DFT results

We ran DFT-HSE06 on GaAlB<sub>2</sub>P<sub>4</sub> (Amm2) (-2% biaxial strain parallel to (001)) and found that its cell length a is 3.413 angstrom, its unit cell dimension b is 6.820 angstrom, its unit-cell edge length c is 10.49 angstrom, its mass density is 3.294 g/cc, its average nearest-neighbour interatomic distance is 2.090 angstrom and its min. P–1NN distance is 2.022 angstrom.
Measurements on WP (Pnma) find a = 5.732, b = 3.249, c = 6.225 Å (single crystal, 120 K, single-crystal XRD, on the paper's own axes). Measurements on unstrained WP (MnP type, Pnma) find a density of 12.06 g/cm³ (direct density measurement). When MnP-type WP (Pnma) (+1% biaxial strain in the (010) plane) is calculated with DFT-r2SCAN, the cell length a is 5.795 angstrom, the unit cell dimension b is 3.241 angstrom, the unit-cell edge length c is 6.269 angstrom, the mass density is 12.12 g/cc, the average nearest-neighbour interatomic distance is 2.473 angstrom and the min. P–1NN distance is 2.473 angstrom.
We ran DFT-r2SCAN on Zr<sub>2</sub>P (P4/nmm) and found that its cell length a is 3.847 angstrom, its unit-cell edge length c is 7.543 angstrom, its mass density is 6.348 g/cc, its average nearest-neighbour interatomic distance is 2.732 angstrom and its avg. distance from P to its 9 NNs is 2.802 angstrom.
We ran DFT-r2SCAN on Hf<sub>2</sub>WAl<sub>3</sub> (R-3m) and found that its cell length a is 5.258 angstrom, its unit-cell edge length c is 13.10 angstrom, its mass density is 9.876 g/cc, its average nearest-neighbour interatomic distance is 2.783 angstrom, its min. W–1NN distance is 2.659 angstrom and its largest W–ligand distance in the first coordination shell is 2.659 angstrom.